Calculated properties

We ran r2SCAN on Ce<sub>2</sub>WC<sub>2</sub> (space group P4<sub>2</sub>/mnm) and found that its net magnetic moment μ is 0.00 μ_B/atom.
We ran r2SCAN on V<sub>4</sub>Ni<sub>2</sub>P<sub>3</sub> (space group Amm2) and found that its net magnetic moment μ is 0.00 μ_B/atom.
We ran r²SCAN+U on AgVO(AsO4) (space group C2/c) and found that its net magnetic moment μ is 0.00 μ_B/atom.
We ran r2SCAN on Ba<sub>2</sub>ScF<sub>8</sub> (space group C2/m) and found that its net magnetic moment μ is 0.09 μ_B/atom.
When MgVRh<sub>2</sub> (space group Fm-3m) is calculated with r2SCAN, the net magnetic moment μ is 0.00 μ_B/atom.
We ran r2SCAN on Li<sub>2</sub>SrNpSe<sub>4</sub> (space group P2/m) and found that its net magnetic moment μ is 0.00 μ_B/atom.
We ran r²SCAN+U on LiMnVO<sub>4</sub> (space group Cmcm) and found that its net magnetic moment μ is 0.00 μ_B/atom.
We ran r2SCAN on K<sub>5</sub>Bi<sub>2</sub>F<sub>12</sub> (space group C2/m) and found that its net magnetic moment μ is 0.04 μ_B/atom.
We ran r2SCAN on CoPd<sub>6</sub>Pt (space group C2/m) and found that its net magnetic moment μ is 0.56 μ_B/atom.
When NiPt (space group Pmmm) is calculated with r2SCAN, the net magnetic moment μ is 0.00 μ_B/atom. When Ni0.5Pt0.5 (alloy, Fm-3m) is measured, the saturation moment per atom is 0.22 μB (average moment per atom).
When LaCo<sub>2</sub>Ru (space group R-3m) is calculated with r2SCAN, the net magnetic moment μ is 0.00 μ_B/atom.
We ran r2SCAN on Cs2CoPu3O12 (space group R-3m) and found that its net magnetic moment μ is 0.39 μ_B/atom.